First-principles data

Te (Pm-3m, #221) (initial structure: R-3m) was studied in LDA, where its average volume per atom equals 30.8 A^3/atom. Measurements on Te (P3121) find a volume of 33.94 Å³/atom (diffraction).
1T-HfSe2 (external pressure of 1 GPa) was studied in PBE+D3(BJ), where its average volume per atom equals 23.5 A^3/atom.
W3VGe2Si6 (Cm, #8) ((100)-plane biaxial strain: -1%) was studied in PET-OMat-S (machine-learned potential), where its average volume per atom equals 13.7 A^3/atom.
CdMg3O4 (Pm-3m, #221) was studied in rev-vdW-DF2, where its average volume per atom equals 10.7 A^3/atom.
Within PET-OMAD-S (machine-learned potential), wurtzite AlP (P63mc) (-2% uniaxial strain along [1-100]) is found to have an average volume per atom of 20.3 A^3/atom.
Within PBEsol, AgSe (Fm-3m, #225) is found to have an average volume per atom of 19.7 A^3/atom.
Within PBE, wurtzite AlN (P6_3mc, #186) ((0001)-plane biaxial strain: +0.75%) is found to have an average volume per atom of 10.7 A^3/atom. In experiments on unstrained AlN (P63mc), the volume is 10.43 Å³/atom (diffraction).
Within CHGNet 0.3.0 (machine-learned potential), AlGa3O6 (Cm, #8) (uniaxial strain ∥ [100]: +2.4%) is found to have an average volume per atom of 10.6 A^3/atom.
Within PET-OMat-S (machine-learned potential), Ga5AlN6 (R3) is found to have an average volume per atom of 11.6 A^3/atom.
MoWSb2Cl2 (P-6m2, #187) was studied in rVV10, where its average volume per atom equals 22.0 A^3/atom.
Within PET-OMat-S (machine-learned potential), Sc2InAl3Mg3O12 (Cm) (+1% biaxial strain in the (001) plane) is found to have an average volume per atom of 11.4 A^3/atom.
Within PBEsol, SnMg4GeSi2O12 (P1, #1) ((100)-plane biaxial strain: +2%) is found to have an average volume per atom of 12.2 A^3/atom.